Within r2SCAN+D4, averaged at 300 K, rhombohedral GaGe2Te in R3m is found to have a mean hole mass of 0.25 mₑ. PbBeSiO4 in Cm was studied in r²SCAN, where its magnetic moment equals 0.00 μB per atom. Within r2SCAN+rVV10, trigonal Se5Ta3Te in P3m1 is found to have a spin polarisation of the current, negative for the minority spin of 0.0 %, a root-mean-square Fermi velocity of 5.07 10⁵ m/s, a lowest plasma frequency of any direction of 1.86 eV, a resistivity times mean free path of 15.3 10⁻¹⁶ Ω m², a resistivity times mean free path, along the best axis of 11.2 10⁻¹⁶ Ω m² and a resistivity times mean free path, along the worst axis of 56.5 10⁻¹⁶ Ω m². B1 lanthanum monotelluride was studied in r²SCAN, where its resistivity at 300 K of a square wire 8 nm wide in r2SCAN equals 42.5 μΩ cm. monoclinic BaBiO6SrTa in Pc was studied in a calculation of effective masses (r2SCAN on HSE06's structure, without spin-orbit coupling), where its distance from the holes' edge to the other spin's equals 0.00 eV. Within the filling of voids (a learned potential's choice of filling), tetragonal lithium copper phosphide Li3Cu2P2 in P-4m2 (element: Li) is found to have a Li atoms taken up per formula unit of 1. rhombohedral lithium strontium hafnium nitride Li2Sr3Hf8N12 in R-3m was studied in r²SCAN, where its formation energy equals -1.66 eV per atom. Within r²SCAN, hexagonal potassium sodium telluride KNaTe in P63mc is found to have a density of 3.16 g/cm³, an energy above competing phases of 40 meV/atom and a cohesive energy of 2.57 eV/atom. Within r2SCAN with independent particles and HSE06's gap, LuAgS2 in Pnma is found to have an electronic permittivity by independent particles of 6.28, a Abbe number of 13.5, a spread of the onset of absorption between polarisations of 0.36 eV, a limiting solar efficiency of a film 500 nm thick of 2.7 % and an absorption coefficient at 589 nm of 0.00 per μm. Within HSE, LiScF4 in I41/a is found to have a calculated band gap of 8.84 eV. Within r²SCAN, rhombohedral magnesium zirconium nitride MgZrN2 in R-3m is found to have a Fröhlich coupling α of the electrons of 0.95, a binding of the electrons' large polaron of 76.1 meV, a mean energy of the longitudinal polar phonons of 79 meV, an electronic permittivity behind the polarons of 7.69 and a static permittivity behind the polarons of 49.2. Within HSE, tetragonal bismuth orthoarsenate in I41/amd is found to have a calculated band gap of 4.86 eV. Within GGA-PBEsol, monoclinic GeLi3N2Sr in P21/m is found to have a calculated band gap of 0.00 eV. Within r²SCAN, orthorhombic sodium copper zinc telluride Na2Cu2ZnTe3 in Imm2 is found to have a density of 5.32 g/cm³ and a cohesive energy of 2.80 eV/atom. Within r2SCAN, initial state alone, tetragonal titanium oxide sulfate in P4/n (element: O) is found to have a mean initial-state estimate of the O 1s binding energy of 526.97 eV and a range of the initial-state estimates of O 1s over the sites of 1.16 eV. rhombohedral AsBa2Cl in R-3m was studied in G₀W₀@r2SCAN (with r2SCAN's spin-orbit coupling added), where its calculated least direct gap by G0W0 with spin-orbit coupling equals 2.18 eV and its calculated excess of the least direct gap over the band gap by G0W0 with spin-orbit coupling equals 0.04 eV. tetragonal MgZnGa intermetallic in P4/nmm was studied in GGA-PBEsol, where its magnetic moment equals 0.00 μB per atom. rhombohedral mercury hafnium oxide HgHfO3 in R-3c was studied in r²SCAN, where its density equals 10.87 g/cm³, its energy above competing phases equals 74 meV/atom and its cohesive energy equals 5.44 eV/atom. Within r2SCAN+rVV10, monoclinic rubidium tin sulfide Rb2SnS2 in Pm is found to have a magnetic moment of 0.00 μB per atom. As measured, B2O3 (amorphous) has a density of 1812 kg/m³ (298 K). As measured, B2O3 (phase not stated) has a cohesive energy of 754.43 kcal/mol (single crystal, atomization enthalpy at 298.15 K). B2O3 in Fdd2 was studied in r²SCAN, where its density equals 1.92 g/cm³ and its cohesive energy equals 6.67 eV/atom. LiAgGa2 in Fm-3m was studied in r²SCAN, where its density equals 6.57 g/cm³ and its states at Fermi level equals 0.27 per eV per atom. Measurements on Na0.5K0.5NbO3 (alloy, Amm2) find a density of 4.46 g/cm³ (ceramic, hot pressed, 98.9% dense). KNaNb2O6 in Cm was studied in r²SCAN, where its density equals 4.49 g/cm³ and its cohesive energy equals 5.93 eV/atom. When La3Te4 (I-43d) is measured, the Grüneisen parameter is 1.76 (295 K, experimental thermodynamic value from Delaire et al. 2009). cubic lanthanum telluride La3Te4 in I-43d was studied in a learned potential, quasi-harmonic to first order, on a structure that the potential relaxed and DFT didn't, where its mean linear thermal expansion at 300 K by a learned potential equals 14.9 10⁻⁶/K, its mean linear thermal expansion from 300 to 1000 K by a learned potential equals 15.1 10⁻⁶/K, its mean Grüneisen parameter at 300 K by a learned potential equals 2.06, its thermal pressure coefficient at 300 K by a learned potential equals 2.66 MPa/K, its thermal expansion along a at 300 K by a learned potential equals 14.9 10⁻⁶/K and its thermal expansion along b at 300 K by a learned potential equals 14.9 10⁻⁶/K. Within r²SCAN, LiSb3O4I2 in P1 is found to have a formation energy of -1.25 eV per atom.